First-principles data

| Formula | Space group | System | Method | Volume per atom [Å³ per atom] | experiment |
|---|---|---|---|---|---|
| fcc palladium | - | pressurized to 2 GPa | GGA-PBEsol | 14 | Pd (Fm-3m) at ambient pressure: volume = 14.75 Å³/atom (diffraction) |
| Hf2Ge | I4/mcm | +0.75% biaxial strain in the (001) plane | SevenNet-l3i5 (machine-learned potential) | 20 | - |
| TiWCN | P4/mmm | - | GGA-PBE | 10 | - |
| AgAl₃ | Pm3̄m | - | LDA | 16 | - |
| LiBGeO4 | I-4 | +0.8% biaxial strain in the (001) plane | GGA-PBEsol | 10 | unstrained LiBGeO4 (I-4): volume = 9.99 Å³/atom (diffraction) |
| ordered Ga₀.₅Al₀.₅N | P4/mmm | uniaxially strained by -3% along [001] | r²SCAN | 9 | - |
| ordered Sn₀.₅Si₀.₅O₂ | Cmmm | - | MACE-MPA-0 (machine-learned potential) | 10 | - |
| PbSb2O6-type strontium metaantimonate | - | - | GGA-PBE | 15 | volume = 14.35 Å³/atom (294 K, diffraction) |
| ordered CdS₀.₅Te₀.₅ | P4̄m2 | - | PBE+U | 31 | - |
| cesium auride | Pm3̄m | - | RPBE+D3 | 46 | volume = 38.60 Å³/atom (293 K, diffraction) |
| Zr₂Ga | I4/mcm | - | LDA | 19 | volume = 20.39 Å³/atom (diffraction) |
| c-boron nitride | - | +0.5% biaxial strain parallel to (001) | PBEsol+D3(BJ) | 6 | unstrained BN (F-43m): volume = 5.91 Å³/atom (diffraction) |
| Si2CSn | Fmm2 | -1% uniaxial strain along [001] | rev-vdW-DF2 | 19 | - |
| In2PN | R3m | - | GGA-PBEsol | 20 | - |
| ordered Si₀.₅Ge₀.₅ | P6̄m2 | -1.2% biaxial strain parallel to (101̄0) | GGA-PBEsol | 21 | - |
| rock salt zirconium carbide | Fm3̄m | pressurized to 12 GPa | GGA-PBE | 12 | ZrC (Fm-3m) at ambient pressure: volume = 12.98 Å³/atom (298 K, diffraction) |